Simulation summary

| Formula | Symmetry | System | Functional | Remark | Result | experimental value |
|---|---|---|---|---|---|---|
| rhombohedral SrAl2HfO6 | R32, #155 | external pressure of 16 GPa | SevenNet-l3i5 (machine-learned potential) | - | mean atomic volume 9.6 Å³ per atom | - |
| orthorhombic YVO3 | Imma, #74 | - | DFT (PBEsol) | - | distance from oxygen to the furthest atom in its first coordination sphere 2.199 Å | - |
| orthorhombic MnTe | Cmc2_1, #36 | +0.75% strain applied along the [010] axis | PET-OMat-S (machine-learned potential) | doubtful | E_strain 0.209 meV atom⁻¹; σ (uniaxial, tension positive) 0.240 GPa | - |
| C15 HfW2 | Fd-3m | +1% uniaxial strain along [111] | PET-OMat-S (machine-learned potential) | - | mean atomic volume 18.5 Å³ per atom | unstrained HfW2 (Fd-3m): volume = 18.08 Å³/atom (diffraction) |
| orthorhombic ZnSiN2 | - | external pressure of 5 GPa | DFT (PBEsol) | - | calculated smallest valence-to-conduction band gap at the same k-point 3.776 eV | - |
| cubic PbTiO3 | - | - | DFT (r2SCAN) | doubtful | CBM effective mass 0.72 m₀ | - |
| Pb3GeSn2 | Imm2 | - | RPBE | - | DOS within ~0.2 eV of E_F 0.213 states/eV per atom | - |
| rhombohedral MgZnSn2O6 | R3, #146 | - | DFT (PBE) | - | directional harmonic mean hole mass ⟨1/m_h*⟩⁻¹ 2.162 m₀ | - |
| monoclinic NaLiPd6 | C2/m, #12 | biaxially strained by +1% in the (001) plane | DFT (PBEsol) | - | mean atomic volume 14.8 Å³ per atom | - |
| PbHgSeTe | P63mc | +1.6% biaxial strain in the (0001) plane | PBE+D3(BJ) | - | E_strain 2.672 meV atom⁻¹; average of the two in-plane principal stresses (tension taken as positive) 0.735 GPa | - |
| orthorhombic CrB | - | +1% strain applied along the [010] axis | DFT (r2SCAN) | - | distance from boron to the furthest atom in its first coordination sphere 1.771 Å; mean lateral strain ε_lat -0.220 % | - |
| antiperovskite Ca3PbO | Pm-3m | at 3 GPa | DFT (PBEsol) | - | mean atomic volume 21.2 Å³ per atom | Ca3PbO (Pm-3m) at ambient pressure: volume = 22.77 Å³/atom (diffraction) |
| rhombohedral MgZnSe2 | R3m, #160 | - | PET-OMat-S+D3(BJ) (machine-learned potential) | - | bulk modulus 55 GPa | - |
| trigonal Ga2NP | P3m1, #156 | fixed Al2NP cell | PET-OMAD-S (machine-learned potential) | - | lowest q = 0 optical phonon frequency ν_opt (minus sign if imaginary) 87.94 cm^-1 | - |
| trigonal Sn3Ge5 | P3m1, #156 | +0.75% strain applied along the [11-20] axis | MACE-MPA-0 (machine-learned potential) | - | E_strain 0.281 meV atom⁻¹; σ (uniaxial, tension positive) 0.430 GPa | - |
| orthorhombic Cu6SnSi | Pmm2, #25 | - | DFT (PBEsol) | - | a 4.137 Å; cell parameter along the b axis 5.472 Å; lattice parameter c 4.506 Å; crystal density 8.597 g/cc; ⟨d_NN⟩ 2.531 Å; shortest Cu–neighbor distance in the first coordination shell 2.489 Å | - |